## zirconium silicon selenide (P4/nmm, #129), in the ZrSiS lattice
PBEsol results
VRH shear modulus G: 110.1 GPa
isotropic Young's modulus in the Voigt–Reuss–Hill (VRH) scheme: 273.4 GPa
elastic modulus C11: 296.4 GPa
elastic modulus C12: 118.3 GPa
elastic modulus C13: 116.9 GPa
elastic modulus C33: 291.4 GPa

## CuAl3 (P4/mmm, #123)
PET-OMAD-S (machine-learned potential) results
VRH shear modulus G: 38.74 GPa
isotropic Young's modulus in the Voigt–Reuss–Hill (VRH) scheme: 101.8 GPa
total-energy difference E − E_P-3m1: -56.54 meV per atom
isotropic Poisson ratio (VRH): 0.313
longitudinal wave velocity of the polycrystalline aggregate: 5.885 km s⁻¹
transverse sound velocity vt of the polycrystalline aggregate: 3.070 km s⁻¹

## TaCr2CN2 (Amm2)
MACE-MPA-0 (machine-learned potential) results
VRH shear modulus G: 137.2 GPa
isotropic Young's modulus in the Voigt–Reuss–Hill (VRH) scheme: 350.1 GPa
isotropic Poisson ratio (VRH): 0.276
longitudinal wave velocity of the polycrystalline aggregate: 6.716 km s⁻¹
transverse sound velocity vt of the polycrystalline aggregate: 3.737 km s⁻¹
Debye temperature from elastic constants: 592.3 K

## FeAu7 (I4/mmm, #139)
EAM (force field) results
VRH shear modulus G: 38.86 GPa
isotropic Young's modulus in the Voigt–Reuss–Hill (VRH) scheme: 108.7 GPa
isotropic Poisson ratio (VRH): 0.398
longitudinal wave velocity of the polycrystalline aggregate: 3.535 km s⁻¹
transverse sound velocity vt of the polycrystalline aggregate: 1.454 km s⁻¹
Debye temperature from elastic constants: 193.6 K

## titanium orthosilicate (P-3m1, #164)
rigid-ion Morse (force field) results
VRH shear modulus G: 35.34 GPa
isotropic Young's modulus in the Voigt–Reuss–Hill (VRH) scheme: 95.52 GPa
elastic modulus C11: 152.8 GPa
elastic modulus C12: 82.87 GPa
elastic modulus C13: 74.80 GPa
elastic modulus C33: 198.4 GPa

## ordered Cd0.5Zn0.5Te (P3m1, #156)
PBEsol results
VRH shear modulus G: 17.88 GPa
isotropic Young's modulus in the Voigt–Reuss–Hill (VRH) scheme: 47.39 GPa
elastic modulus C11: 68.63 GPa
elastic modulus C12: 34.40 GPa
elastic modulus C13: 28.54 GPa

## Au4In7Bi (Amm2, #38)
PET-OMat-S (machine-learned potential) results
VRH shear modulus G: 13.80 GPa
isotropic Young's modulus in the Voigt–Reuss–Hill (VRH) scheme: 37.74 GPa
isotropic Poisson ratio (VRH): 0.367
longitudinal wave velocity of the polycrystalline aggregate: 2.603 km s⁻¹
transverse sound velocity vt of the polycrystalline aggregate: 1.192 km s⁻¹
Debye temperature from elastic constants: 135.6 K

## Li3VS4 (P-43m, #215)
PBEsol results
VRH shear modulus G: 6.16 GPa
isotropic Young's modulus in the Voigt–Reuss–Hill (VRH) scheme: 15.86 GPa
elastic modulus C11: 32.31 GPa
elastic modulus C12: 2.49 GPa
elastic modulus C44: 3.08 GPa

## lonsdaleite (C) (P63/mmc)
PBE results
VRH shear modulus G: 528.9 GPa
isotropic Young's modulus in the Voigt–Reuss–Hill (VRH) scheme: 1125 GPa
elastic modulus C11: 1185 GPa
elastic modulus C12: 90.22 GPa
elastic modulus C13: 7.59 GPa
experimental value: C (diamond, Fd-3m): shear modulus 532.6 GPa (single crystal, GHz-ultrasonic interferometry), Young's modulus 1000 GPa (298 K)

## trigonal Te (P3121)
LDA results
VRH shear modulus G: 25.10 GPa
isotropic Young's modulus in the Voigt–Reuss–Hill (VRH) scheme: 62.24 GPa
elastic modulus C11: 59.65 GPa
elastic modulus C12: 15.15 GPa
elastic modulus C13: 35.79 GPa
elastic modulus C33: 89.34 GPa
experimental value: shear modulus 16 GPa (trigonal), Young's modulus 41.2 GPa (291 K), C11 32.6 GPa (at room temperature, on a single crystal), C12 9.1 GPa (single crystal), C13 24.5 GPa (single crystal), C33 70.8 GPa (single crystal)

## Mg2TiSiO6 (R3, #146)
SevenNet-0 (machine-learned potential) results
VRH shear modulus G: 83.36 GPa
isotropic Young's modulus in the Voigt–Reuss–Hill (VRH) scheme: 214.6 GPa
elastic modulus C11: 320.0 GPa
elastic modulus C12: 138.7 GPa
elastic modulus C13: 82.83 GPa
elastic modulus C33: 277.8 GPa

## ordered Zr0.5Hf0.5N (P4/mmm, #123), in the ZrTiN2 lattice
PET-OMat-S (machine-learned potential) results
VRH shear modulus G: 160.9 GPa
isotropic Young's modulus in the Voigt–Reuss–Hill (VRH) scheme: 419.1 GPa
elastic modulus C11: 549.8 GPa
elastic modulus C12: 335.7 GPa
elastic modulus C13: 163.8 GPa
elastic modulus C33: 748.1 GPa